PET-OMat-S+D3(BJ) (machine-learned potential) predicts that an atomically thin sheet of Ga₃SeS₂ (C2/m) (1 layer) has a cleavage energy Ecl of 0.28 J m-2.
r²SCAN gives TiGa3 (Pm-3m) a cell parameter a of 3.951 angstrom.
PBEsol predicts that a (11-20)-oriented NiCo₂Si₆ surface (P-3m1) (5.7 Å film) has a DOS near EF (about ±0.2 eV) of 0.528 states/eV per atom.
PBEsol predicts that sulfur on the arsenic site (site 4 of 5) in Ga₅InPAs₅ (P3m1) (1 in 15) has a cell parameter a of 4.038 angstrom, a length of lattice vector c of 19.74 angstrom, an average bond length at the dopant site (4 nearest neighbors) of 2.475 angstrom and a relative change in volume per atom of 0.462 %.
PBEsol predicts that a neutral nitrogen vacancy (site 1 of 4) in α-Si₃N₄ (28-atom cell) has a cell spin magnetic moment of 1 μB and a largest on-site spin moment of 0.089 μB.
r²SCAN gives a (001)-oriented CoNiB₂ surface (P2₁/m) (16.0 Å film) a DOS near EF (about ±0.2 eV) of 0.453 states/eV per atom.
PBEsol predicts that a (0001)-oriented Mo₂W surface (P-3m1) (8.2 Å film) has a specific surface energy of 3.49 J m-2.
r²SCAN predicts that VTiHf₂O₈ (Cm) has an average distance from Ti to its 5 nearest neighbors of 1.970 angstrom and an average distance from Hf to its 5 nearest neighbors of 2.034 angstrom.
PBE predicts that a thin film exposing the (0001) face of Cu (about 8 Å thick, with Pd for the outermost Cu) has a workfunction of 5.25 eV.
PBEsol+D3(BJ) gives a (010)-oriented Te₂GeO₆ surface (P2₁/c) (6.9 Å film) an ionization energy of 6.53 eV.
rVV10 gives a (11-20)-oriented CuPt-type In₀.₅Al₀.₅P surface (16.2 Å film) an electron affinity of 4.22 eV.
LDA gives bismuth on the molybdenum site in MoLiC₂ (R-3m) (1 in 7) (remark: doubtful: the cells may differ in a second way, such as a distortion that only some of them made, so their differences needn't come from the stated change) a DOS near EF (about ±0.4 eV) of 0.491 states/eV per atom.
MACE-MPA-0 (machine-learned potential) predicts that a neutral tantalum vacancy in VTaN₂ (P-6m2) (36-atom cell, from the pure elements) has an E_form of 1.52 eV.
Experimentally, In3P2Sb (alloy, F-43m) has a highest zone-centre phonon of 295 cm⁻¹ (film, room-temperature Raman scattering). PET-MAD-S 1.6 (machine-learned potential) predicts that In3P2Sb (P3m1) (remark: without LO-TO splitting) has a highest Γ-point phonon frequency of 320 cm⁻¹.
LDA gives BiCa₆SiN₂ (Fm-3m) a DOS near EF (about ±0.4 eV) of 0.515 states/eV per atom.
PBEsol predicts that HfZrGeSiO8 (I-4) has an elastic modulus C44 of 79.57 GPa, a frequency of the highest optical mode at Γ in the computed cell of 840.9 cm⁻¹, a formation energy referenced to the I-4 phases of Zr₂GeSiO₈ and Hf₂GeSiO₈ of -0.022 meV per atom, a Poisson's ratio (Voigt–Reuss–Hill average) of 0.318, a polycrystalline longitudinal sound velocity of 7.312 km/s and a polycrystalline shear wave velocity of 3.780 km/s.
r²SCAN predicts that a (110)-oriented ReMoS₂Te₂ surface (Imm2) (5.1 Å film) (remark: doubtful: it includes the strain energy of another functional's geometry) has a specific surface energy of 0.51 J m-2.
PBEsol gives a neutral selenium vacancy in a sheet of ordered AlSe₀.₅S₀.₅ (36-atom cell) a calculated largest energy gap near the Fermi level of 1.361 eV and a calculated energy of the lowest unoccupied state relative to the highest occupied state of 1.361 eV.
rev-vdW-DF2 predicts that a neutral germanium vacancy in GeSb₂Te₄ (R3m) (28-atom cell) has an average outward movement of the atoms coordinating the defect site of -0.030 angstrom and a largest host-atom relaxation distance of 0.202 angstrom.
When PbCsI3 (orthorhombic perovskite, Pnma) is measured, the ionisation energy is 6.25 eV (film, UPS with fitted band onset). PBEsol gives a (010)-oriented yellow-phase PbCsI₃ surface (7.1 Å film) an ionization energy of 5.87 eV.
PBE+D3(BJ) predicts that β-GaS has a harmonic mean of the directional hole effective masses of 0.406 mₑ.
PBE predicts that the (11-20) surface of Ga2CS (R3m) (7.0 Å film) has a calculated Eg^dir of 1.128 eV.
revTPSS gives a neutral lanthanum vacancy in IrLaSi₃ (I4mm) (25-atom cell) a DOS near EF (about ±0.4 eV) of 0.329 states/eV per atom.
r²SCAN predicts that a (110)-oriented AlSb surface (8.7 Å film) has a ⟨dNN⟩ of 2.659 angstrom, an extent of the slab's atomic coordinates along the surface normal of 7.117 angstrom and a minimum atomic pair distance r_min of 2.646 angstrom.